Simulation summary

[HISS] Cd4ZnSe2Te3 (Imm2): computed widest band gap in the vicinity of the Fermi level = 1.730 eV, computed E_LUMO − E_HOMO = 1.730 eV
[hybrid DFT (HSE06)] Mg3Nb2O7F (Cm), far pair: computed widest band gap in the vicinity of the Fermi level = 3.115 eV, computed E_LUMO − E_HOMO = 2.276 eV, net spin magnetic moment per cell = 2 μ_B, maximum spin magnetic moment on a single atom = 0.707 μ_B
[DFT (PBEsol)] SrBi2O6 (P-31m), Hf_Bi center, 1 in 6: computed widest band gap in the vicinity of the Fermi level = 1.372 eV, computed E_LUMO − E_HOMO = 0.000 eV [experiment: undoped SrBi2O6 (P-31m): optical gap = 2.0 eV (diffuse reflectance)]
[DFT (PBEsol)] ZnInF5 (C2/c), neutral In vacancy, 28-atom cell (remark: doubtful: the cell isn't fully relaxed): computed widest band gap in the vicinity of the Fermi level = 3.583 eV, computed E_LUMO − E_HOMO = 0.000 eV
[DFT (r2SCAN)] Mg2PbMnO6 (R3), neutral O vacancy (site 2 of 2), 40-atom cell: computed widest band gap in the vicinity of the Fermi level = 1.088 eV, computed E_LUMO − E_HOMO = 1.088 eV
[DFT (LDA)] θ-aluminium oxide, H_O center (site 1 of 3), 2.78% H: computed widest band gap in the vicinity of the Fermi level = 4.252 eV, computed E_LUMO − E_HOMO = 0.262 eV [experiment: undoped Al2O3 (θ, C2/m): band gap = 7.4 eV]
[r²SCAN+D3(BJ)-ATM] Sr3Ga3Ge2TaO14 (P321), neutral Vac_O center (next to 1 Ga and 1 Ge), 46-atom cell: computed widest band gap in the vicinity of the Fermi level = 3.822 eV, computed E_LUMO − E_HOMO = 3.822 eV
[hybrid DFT (HSE06)] LiNbO3-type magnesium metatitanate, Pt_Ti center, 1 in 8: computed widest band gap in the vicinity of the Fermi level = 3.713 eV, computed E_LUMO − E_HOMO = 3.713 eV [experiment: undoped MgTiO3 (R-3): band gap = 3.7 eV (298 K)]
[DFT (LDA)] CsH6AsC2Se2 (C2/c), neutral Vac_Cs center, 48-atom cell: computed widest band gap in the vicinity of the Fermi level = 2.277 eV, computed E_LUMO − E_HOMO = 0.000 eV
[DFT (r2SCAN)] KHBrI (Pm), neutral K interstitial, 48-atom cell (remark: doubtful: the moment doesn't fit the electron count, so bands are partly filled on this k-mesh): computed widest band gap in the vicinity of the Fermi level = 4.183 eV, computed E_LUMO − E_HOMO = 0.000 eV
[DFT (PBEsol)] Ti2PtNiGe2 (P-4m2): computed widest band gap in the vicinity of the Fermi level = 0.352 eV, computed E_LUMO − E_HOMO = 0.352 eV
[LC-ωPBE] SrCuNiF6 (C2) (remark: doubtful): computed widest band gap in the vicinity of the Fermi level = 9.780 eV
[hybrid DFT (HSE06)] RbZn2BO3Br2 (R32), Hg_Zn center, 1 in 8: computed widest band gap in the vicinity of the Fermi level = 4.621 eV, computed E_LUMO − E_HOMO = 4.621 eV [experiment: undoped RbZn2BO3Br2 (R32): optical gap = 5.79 eV (UV absorption edge)]
[hybrid DFT (HSE06)] SrTa4O11 (P6322): computed widest band gap in the vicinity of the Fermi level = 5.067 eV, computed E_LUMO − E_HOMO = 5.067 eV
[DFT (PBEsol)] ScInN2 (C2/c): computed widest band gap in the vicinity of the Fermi level = 1.707 eV, computed E_LUMO − E_HOMO = 1.707 eV
[DFT (PBEsol)] Ba2PI (R-3m), neutral Vac_P center, 28-atom cell: computed widest band gap in the vicinity of the Fermi level = 0.948 eV, computed E_LUMO − E_HOMO = 0.000 eV
[DSH] Al2Ti2GeO9 (C2/m), neutral O_i center, 56-atom cell: computed widest band gap in the vicinity of the Fermi level = 5.383 eV, computed E_LUMO − E_HOMO = 5.383 eV
[DFT (r2SCAN)] CaBi2HfO6 (R3), Hg_Bi center (site 2 of 2), 1 in 6: computed widest band gap in the vicinity of the Fermi level = 1.445 eV, computed E_LUMO − E_HOMO = 0.262 eV
[hybrid DFT (HSE06)] tetragonal scheelite bismuth orthovanadate, S_O center, 6.25% S: computed widest band gap in the vicinity of the Fermi level = 2.841 eV, computed E_LUMO − E_HOMO = 2.841 eV
[DFT (LDA)] rhombohedral LN (R3c), Se_Nb center, 1 in 8: computed widest band gap in the vicinity of the Fermi level = 2.084 eV, computed E_LUMO − E_HOMO = 0.000 eV [experiment: undoped LiNbO3 (R3c): optical gap = 3.8 eV (single crystal, approximate, absorption edge at 330 nm)]
[GW (G0W0@PBEsol)] strontium scandate (Cmcm), neutral Vac_O center (next to 4 Sc), 42-atom cell: computed widest band gap in the vicinity of the Fermi level = 2.320 eV, computed E_LUMO − E_HOMO = 1.592 eV
[SOGGA11-X] Ga6AlP7 (I-4m2): computed widest band gap in the vicinity of the Fermi level = 3.924 eV, computed E_LUMO − E_HOMO = 3.924 eV
[hybrid DFT (HSE06)] rock salt zinc(II) oxide (Fm-3m), vanadium-for-Zn substitution, 12.5% V (remark: doubtful: the cell may not be fully relaxed): computed widest band gap in the vicinity of the Fermi level = 2.199 eV, computed E_LUMO − E_HOMO = 0.487 eV [experiment: undoped ZnO (wurtzite, P63mc): band gap = 3.37 eV]
[DD-PBE0] antimony sulfide iodide (C2/m), Br_I center, 1 in 12: computed widest band gap in the vicinity of the Fermi level = 1.955 eV, computed E_LUMO − E_HOMO = 1.955 eV [experiment: undoped SbSI (paraelectric orthorhombic Pnma): band gap = 1.89 eV (single crystal, 300 K, optical absorption spectroscopy)]